Volume: calculated and measured

LiV6O13 (C2/m)
- calculated, r2SCAN+U: 11.25 Å³/atom
- measured: 11.22 Å³/atom (293 K, diffraction)

C10H8I2N2Pd (C2/c)
- calculated, rVV10: 12.74 Å³/atom
- calculated, r2SCAN+rVV10: 12.55 Å³/atom
- measured: 13.17 Å³/atom (293 K, diffraction)

Bi3(TeO6)(BO3) (P63)
- calculated, LDA: 13.4 Å³/atom
- calculated, RPBE: 15.37 Å³/atom
- calculated, PBE+D3: 14.12 Å³/atom
- calculated, PBE: 14.63 Å³/atom
- calculated, r2SCAN: 14.05 Å³/atom
- calculated, HSE06: 14.22 Å³/atom
- calculated, PBE0: 14.2 Å³/atom
- calculated, PBEsol: 13.91 Å³/atom
- measured: 13.97 Å³/atom (293 K, diffraction)

C6H6IN (P32)
- calculated, r2SCAN+rVV10: 11.4 Å³/atom
- measured: 11.92 Å³/atom (100 K, diffraction)

CsCr3O8 (Pnma)
- calculated, r2SCAN+U: 15.46 Å³/atom
- measured: 15.12 Å³/atom (diffraction)

Sr6Mg23 (Fm-3m)
- calculated, r2SCAN: 28.48 Å³/atom
- measured: 28.60 Å³/atom (diffraction)

PrO2 (Fm-3m)
- calculated, PET-OMat-S (machine-learned potential): 15.6 Å³/atom
- calculated, AM05: 15.11 Å³/atom
- calculated, PBE: 15.6 Å³/atom
- measured: 13.08 Å³/atom (diffraction)

Na15Pb4 (I-43d)
- calculated, r2SCAN: 30.29 Å³/atom
- measured: 30.89 Å³/atom (diffraction)